Simulation summary

CrMoGe₂S₂ (P2/m) | PBEsol (remark: not the ground state) | formation enthalpy -0.16 eV per atom
Sn₃Al₉CrSi₅ (P6̄2m) | PBE | formation enthalpy 0.12 eV per atom
Al₂Ni (Immm) | LDA | formation enthalpy -0.41 eV per atom
Na₂NI (P6̄m2) | r²SCAN | volume 24.0 A^3/atom
In₃NAs₂ (P3m1) | PBE | volume 24.8 A^3/atom
Au₅Cu₃ (I4/mmm), -2.4% axial strain in the [110] direction | PBEsol | volume 15.0 A^3/atom
HgZnS2 (P3m1), at 4 GPa | LDA | lattice parameter a 3.828 Å | unit-cell parameter c 32.35 Å | theoretical density 6.674 g/cm^3 | mean nearest-neighbour distance 2.331 Å | minimum distance from Zn to its nearest neighbors 2.249 Å | longest center-to-vertex distance in the Zn coordination polyhedron 2.314 Å
ordered Mg₃P₀.₅As₁.₅ (R3̄m) | SevenNet-0 (machine-learned potential) | G_VRH 29.93 GPa | Hill Young's modulus EH 76.11 GPa | C11 94.12 GPa | C12 34.58 GPa | C13 34.49 GPa | C33 104.8 GPa
ordered Ge₀.₅Si₀.₅O₂ (Cmmm), -0.8% axial strain in the [100] direction | PBE | directional harmonic mean hole mass ⟨1/mh*⟩⁻¹ 1.236 m_e
LuMn4B3O10 (Cm) | PBE+U | largest on-site spin moment 4.640 μB
Ga₄CdZnO₈ (F4̄3m), -3% (001) biaxial strain | SevenNet-l3i5 (machine-learned potential) | volume 11.2 A^3/atom
NdNaO₂ (I4₁/amd), using the NaGdO₂ cell parameters | PBEsol+U (remark: doubtful: the cell isn't fully relaxed) | magnetization M 0.75 μB per atom
FeSe (F4̄3m) | LDA (remark: not the ground state) | near-Fermi-level density of states (DOS, window half-width ≈ 0.2 eV) 1.145 states/eV per atom | ⟨vF⟩ 3.476 10⁵ m/s | spin polarization near EF -1.31 % | largest on-site spin moment 0.267 μB
ScBSe3 (I-4m2), -1.5% biaxial strain in the (001) plane | PET-MAD-S 1.6 (machine-learned potential) | volume 20.2 A^3/atom
ordered SnS₀.₅Se₁.₅ (P3m1) | PBEsol+D3(BJ) (remark: doubtful: it relaxed to a cell whose proportions differ from the given one's by over 8%) | volume 23.3 A^3/atom
Co₇PtGe₇Si (Cm), -3% (010) biaxial strain | PBE (remark: doubtful) | near-Fermi-level density of states (DOS, window half-width ≈ 0.4 eV) 0.632 states/eV per atom
MoNbS₄ (P2/m), P = 1 GPa | PBE+D3(BJ) | theoretical bandgap energy 0.00 eV
ordered Ta₀.₅Nb₀.₅Bi (Cm) | PET-OMAD-S (machine-learned potential) (remark: without LO-TO splitting) | highest phonon wavenumber at q = 0 (without LO–TO splitting) 213 cm^-1
ordered Sn₁.₅Ge₁.₅N₄ (R3̄m), +1.5% (0001) biaxial strain | PBEsol | lattice parameter a 6.189 Å | unit-cell parameter c 15.02 Å | theoretical density 6.859 g/cm^3 | mean nearest-neighbour distance 2.055 Å | minimum distance from Ge to its nearest neighbors 2.034 Å | longest center-to-vertex distance in the Ge coordination polyhedron 2.079 Å
half-Heusler CoTiSb, -3% (111) biaxial strain | LAK | theoretical bandgap energy 1.17 eV
Sb₂Te₃ (R3̄m), +3% axial strain in the [112̄0] direction | PBE+D3(BJ) | volume 31.7 A^3/atom; vs experimental value: unstrained Sb2Te3 (R-3m): volume 31.97 Å³/atom (302 K, diffraction)
Sc2TaBiO8 (I-4) | PET-MAD-S 1.6 (machine-learned potential) | volume 11.4 A^3/atom
2H-SiC (P63mc), started as wurtzite | PET-OMAD-S (machine-learned potential) | structural energy difference relative to the P3m1 form 4.63 meV per atom
Zr₂CaBaO₆ (Fm3̄m) | PBE (remark: doubtful) | theoretical density 5.156 g/cm^3
ordered Hg₀.₅Zn₀.₅Te (R3̄m) | rSCAN | near-Fermi-level density of states (DOS, window half-width ≈ 0.2 eV) 0.562 states/eV per atom | ⟨vF⟩ 5.972 10⁵ m/s
SnGeSi₂O₈ (P2/m) | MACE-MPA-0+D3(BJ) (machine-learned potential) | formation enthalpy -2.32 eV per atom
EuRu2GaAs (I4mm), +0.75% biaxial strain in the (001) plane | PBE | largest on-site spin moment 6.478 μB | energy relative to the unstrained structure 0.770 meV per atom | mean biaxial stress (tension positive) 1.161 GPa
Zn₅Pt₆FeB₃ (Cmcm) | PBE | formation enthalpy -0.22 eV per atom
CoNi4Si10 (Immm) | PBEsol | volume 12.8 A^3/atom
Mn₂Ba₃O₇ (I4/mmm) | PBE+U | largest on-site spin moment 3.490 μB
BaO (P4/nmm), using the PbO cell parameters | r2SCAN+D3(BJ) | mean nearest-neighbour distance 2.384 Å | average Ba-site bond length (4 nearest neighbors) 2.384 Å
CdGe4Se2Te3 (I4mm) | PET-OMat-S (machine-learned potential) | wavenumber of the lowest-lying optical phonon at the Brillouin zone centre (negative if imaginary) -92.70 cm^-1